Simulation summary

Within DFT-PBEsol, Pb4Sn2P2O13 (Imm2) is found to have a heat of formation of -1.60 eV per atom.
SnHfSr2O6 (P4/m) ((001) biaxial strain, ε = +1%) was studied in HSE06@PBE, where its computed min. direct gap equals 5.605 eV.
InScN2 (R-3m) ((0001) biaxial strain, ε = -1%) was studied in DFT-PBE, where its mean atomic volume equals 12.1 Å^3/atom.
Within PET-OMat-S (machine-learned potential), W3MoSi8 (C2/m) is found to have a B0 of 212 GPa.
Within DFT-PBEsol, SnHfO4 (Cmmm) ((001) biaxial strain, ε = -1%) is found to have a strain-induced change in total energy of 2.893 meV atom⁻¹ and a ⟨σ∥⟩ (tension positive) of -3.551 GPa.
CrBe2 (P63/mmc) ((10-10) biaxial strain, ε = -2.4%) was studied in DFT-PBE (remark: doubtful), where its DOS near EF (about ±0.4 eV) equals 0.369 states/eV per atom, its strain-induced change in total energy equals 15.74 meV atom⁻¹ and its ⟨σ∥⟩ (tension positive) equals -11.87 GPa.
Within DFT-r2SCAN, Al2InN3 (P-3m1) is found to have a mean atomic volume of 9.7 Å^3/atom.
Within DFT-PBEsol, elpasolite dipotassium sodium hexafluoroaluminate ((111) biaxial strain, ε = +2%) (remark: without LO-TO splitting) is found to have a top zone-centre optical mode of 563 1/cm. In the lab, unstrained K2NaAlF6 (Fm-3m) shows a highest zone-centre phonon of 590 cm⁻¹ (infrared band).
Within SevenNet-l3i5 (machine-learned potential), chalcopyrite MgSiAs2 (I-42d) is found to have a mean atomic volume of 24.1 Å^3/atom.
NaCs2Cl3 (P-3m1) was studied in DFT-PBE, where its mean atomic volume equals 37.2 Å^3/atom.
Ta2Si3Ge (Amm2) was studied in PET-OMAD-S (machine-learned potential), where its mean atomic volume equals 14.8 Å^3/atom.
Within GW (G₀W₀@PBE), InF3 (R-3c) is found to have a computed min. direct gap of 7.512 eV. Experimentally, it has a band gap of 8.2 eV.
Within r2SCAN+rVV10, manganese selenate (MnSeO4) (Pnma) (remark: not the ground state; doubtful: it includes the strain energy of another functional's geometry) is found to have a heat of formation of -1.25 eV per atom.
TiOsP (P-62m) was studied in MACE-MPA-0 (machine-learned potential), where its mean atomic volume equals 13.9 Å^3/atom.
Within DFT-PBEsol, SnZnAc2 (Fm-3m) is found to have a heat of formation of -0.44 eV per atom.
Within r2SCAN+D3(BJ), Mo2La3N3O4 (I-4m2) (remark: doubtful: it includes the strain energy of another functional's geometry) is found to have a heat of formation of -2.28 eV per atom.
Ge15Si (P3m1) (+2.4% (0001) biaxial strain, out-of-plane dimension fixed) was studied in DFT (LDA), where its computed band gap equals 0.00 eV.
CuInH2O2 (C2) (4 GPa) was studied in r2SCAN+D4, where its DOS near EF (about ±0.2 eV) equals 0.045 states/eV per atom.
Within DFT-PBEsol, Ge3Si (P-4m2) is found to have a mean atomic volume of 22.2 Å^3/atom.
Within DFT-PBE, Ga2NSb (R3m) is found to have a DOS near EF (about ±0.2 eV) of 0.323 states/eV per atom and a Fermi-surface average of vF of 5.353 10⁵ m/s.
Ta2LaCeTe2 (P4mm) was studied in SevenNet-l3i5 (machine-learned potential) (remark: without LO-TO splitting), where its top zone-centre optical mode equals 179 1/cm.
Within mBJ, GaSc5AlN7 (Cm) is found to have an electron band mass of 0.45 m_0.
Within revTPSS, HfZrVN3 (P3m1) (remark: doubtful) is found to have a DOS near EF (about ±0.2 eV) of 0.505 states/eV per atom.
Within PBE+D3(BJ), Mo3WSe8 (P-6m2) (strained +4.5% in shear between [0001] and [11-20]) is found to have an average nearest-neighbor distance ⟨dNN⟩ of 2.525 angstrom, a distance from molybdenum to the closest atom in its first coordination shell of 2.523 angstrom and a longest Mo–X distance (X = first-shell neighbor) of 2.529 angstrom.